{"compound": "Y2ScAg intermetallic", "space_group": "P4/mmm", "system": "scandium-site cadmium, on 1 of 8 sublattice sites", "method": "MACE-MPA-0 (machine-learned potential)", "substitution energy [eV]": -0.7}
{"compound": "SrZnIn2Sn intermetallic", "space_group": "I4mm", "method": "HSE06 hybrid DFT", "remark": "doubtful: it includes the strain energy of another functional's geometry", "formation energy [eV/atom]": -0.4}
{"compound": "calcium copper aluminum germanide (Ca2Cu4AlGe3)", "space_group": "P-4m2", "system": "neutral aluminum-on-copper antisite (site 3 of 3), supercell size: 30 atoms", "method": "DFT (PBEsol)", "remark": "doubtful", "density of states within about 0.4 eV of the Fermi level [states/eV per atom]": 0.339}
{"compound": "ordered Nb3Te0.5S0.5", "space_group": "Pm-3", "method": "RPA@r2SCAN", "remark": "doubtful: the cell and its end members may not have kept one structure", "energy of mixing from Nb3Te and Nb3S in the Pm-3n structure [meV/atom]": 41.62}
{"compound": "NiPt intermetallic", "space_group": "P2/m", "method": "r2SCAN meta-GGA", "density of states within about 0.4 eV of the Fermi level [states/eV per atom]": 0.891, "spin polarisation near the Fermi level [%]": -50.50, "largest spin moment on one atom [μB]": 0.973, "experiment": "Ni0.5Pt0.5 (alloy, Fm-3m): ordered moment 0.28 μB (for Ni, magnetic diffuse neutron scattering)"}
{"compound": "Cs2KMoBr4Cl2", "space_group": "I4/mmm", "method": "HSE06 hybrid DFT", "volume [Å³/atom]": 36}
{"compound": "La4SbTe3", "space_group": "C2/m", "method": "r2SCAN meta-GGA", "computed band gap [eV]": 0.0}
{"compound": "Y2Cu2GeSn", "space_group": "P3m1", "system": "neutral tin vacancy, 24-atom supercell, elemental reference states", "method": "BEEF-vdW", "remark": "doubtful: it includes the strain energy of another functional's geometry", "formation energy [eV]": 2.5}
{"compound": "Cu2SiSeTe2(100)", "space_group": "Cmc2_1", "system": "d_slab = 12.2 Å", "method": "LAK", "electron affinity [eV]": 3.8}
{"compound": "LaCoBN", "space_group": "P4/nmm", "method": "mBEEF", "density of states within about 0.4 eV of the Fermi level [states/eV per atom]": 0.258}
{"compound": "lanthanum copper bismuth oxide (La3Cu2BiO8)", "space_group": "P4mm", "system": "copper-site chromium (site 1 of 2), on 1 of 4 sublattice sites", "method": "r2SCAN meta-GGA", "remark": "doubtful: the average over energy may be far from the value at the Fermi level itself, and can even change the other way", "density of states within about 0.4 eV of the Fermi level [states/eV per atom]": 0.151}
{"compound": "Ge7Si5", "space_group": "Pm", "system": "neutral silicon-on-germanium antisite (site 5 of 7), supercell size: 24 atoms", "method": "DFT-LDA", "computed widest gap near the Fermi level [eV]": 0.515, "computed gap between filled and empty levels [eV]": 0.515}
{"compound": "LaYbH2O4", "space_group": "Pm", "method": "DFT (PBEsol)", "remark": "doubtful: the cell and its end members may not have kept one structure", "energy of mixing from YbHO2 and LaHO2 in the P21/m structure [meV/atom]": 27.13}
{"compound": "UBN(100)", "space_group": "Cmcm", "system": "d_slab = 7.1 Å", "method": "r2SCAN meta-GGA", "mean distance to the nearest neighbour [Å]": 1.766, "distance between the film's outermost nuclei [Å]": 5.231, "shortest distance between two atoms [Å]": 1.501}
{"compound": "TiMoNi2Al4 intermetallic", "space_group": "Pmm2", "system": "neutral nickel vacancy (next to 6 Al, 4 Ni and 2 Ti), supercell size: 32 atoms", "method": "BLYP", "density of states within about 0.4 eV of the Fermi level [states/eV per atom]": 0.653}
{"compound": "Sr2FeO3", "space_group": "Immm", "system": "(001) surface, 12.4 Å film", "method": "DFT (PBEsol)", "magnetic moment [μB/atom]": 0.4}